{"compound": "ZnCr2O4", "space_group": "Fd-3m", "observed": "formation enthalpy = -1550 kJ/mol (298 K, thermochemical tables)", "method": "r²SCAN+rVV10", "formation enthalpy [eV per atom]": -2.32}
{"compound": "RhGe", "space_group": "Pnma", "observed": "formation enthalpy = -110 kJ/mol (by direct synthesis calorimetry)", "method": "optB86b-vdW", "formation enthalpy [eV per atom]": -0.54}
{"compound": "CoPdO2 delafossite", "method": "r²SCAN+D4", "formation enthalpy [eV per atom]": -1.10}
{"compound": "CdSb-type ZnAs", "method": "PBE0", "formation enthalpy [eV per atom]": -0.21}
{"compound": "monoclinic Na2CdGe2S6", "space_group": "Cc", "method": "revPBE+D3", "formation enthalpy [eV per atom]": -0.73}
{"compound": "Ta4AlC3", "space_group": "P63/mmc", "method": "PBE0", "formation enthalpy [eV per atom]": -0.72}
{"compound": "orthorhombic BaZnOS", "space_group": "Cmcm", "method": "r2SCAN meta-GGA", "formation enthalpy [eV per atom]": -2.05}
{"compound": "rock salt UO", "method": "HSE06, corrected for spin-orbit coupling", "formation enthalpy [eV per atom]": -2.61}
{"compound": "orthorhombic NaGe3P3", "space_group": "Pmc21", "method": "AM05", "formation enthalpy [eV per atom]": -0.17}
{"compound": "AgCd2GaS4", "space_group": "Pmn21", "method": "r²SCAN0", "formation enthalpy [eV per atom]": -0.81}
{"compound": "chalcopyrite AgInS2", "space_group": "I-42d", "method": "DFT-LDA", "formation enthalpy [eV per atom]": -0.43}
{"compound": "smithsonite (ZnCO3)", "observed": "formation enthalpy = -812.78 kJ/mol (smithsonite, 298 K)", "method": "MACE-MPA-0 (a learned potential that was trained on PBE), at its own relaxed structure and not DFT's", "formation enthalpy [eV per atom]": -1.34}
{"compound": "Sr4V2O4(Se2O5)(SeO3)4", "space_group": "Fdd2", "method": "r2SCAN meta-GGA", "formation enthalpy [eV per atom]": -1.92}
{"compound": "monoclinic GaCl3", "space_group": "C2/m", "observed": "formation enthalpy = -525 kJ/mol (298 K, thermochemical tables)", "method": "r2SCAN meta-GGA", "formation enthalpy [eV per atom]": -1.32}
{"compound": "C15 NbCo2", "space_group": "Fd-3m", "observed": "formation enthalpy = -13.7 kcal/mol, or -0.198 eV/atom (298 K)", "method": "PBE0", "formation enthalpy [eV per atom]": 0.00}
{"compound": "orthorhombic ZrI3", "space_group": "Pmmn", "observed": "ZrI3 (phase not stated): formation enthalpy = -397.48 kJ/mol (298 K)", "method": "revPBE+D3", "formation enthalpy [eV per atom]": -0.93}
{"compound": "rhombohedral RbBO2", "space_group": "R-3c", "observed": "formation enthalpy = -971 kJ/mol, or -2.516 eV/atom (298 K)", "method": "HSE06 hybrid DFT", "formation enthalpy [eV per atom]": -2.34}
{"compound": "inverse spinel NiFe2O4", "space_group": "Imma", "observed": "NiFe2O4 (Fd-3m): formation enthalpy = -1084 kJ/mol (298 K)", "method": "B3LYP", "formation enthalpy [eV per atom]": -1.74}
{"compound": "matlockite-type PbBrF", "method": "optB86b-vdW", "formation enthalpy [eV per atom]": -1.74}
{"compound": "rutile MnF2", "space_group": "P42/mnm", "observed": "formation enthalpy = -795 kJ/mol, or -2.747 eV/atom (single crystal, 298 K)", "method": "RPBE", "formation enthalpy [eV per atom]": -2.35}
{"compound": "Ba6Al4(B6O13)(B6O14)(BO3)2", "space_group": "P-1", "method": "DFT-LDA", "formation enthalpy [eV per atom]": -3.06}
{"compound": "K2ZnSn2Se6", "space_group": "P4/ncc", "method": "revPBE+D3", "formation enthalpy [eV per atom]": -0.70}
{"compound": "orthorhombic CsSnI3", "space_group": "Pnma", "method": "MS2", "remark": "it relaxed far from the starting structure", "formation enthalpy [eV per atom]": -1.00}
{"compound": "Ho-211 (BaHo2CuO5)", "method": "B3LYP", "formation enthalpy [eV per atom]": -2.99}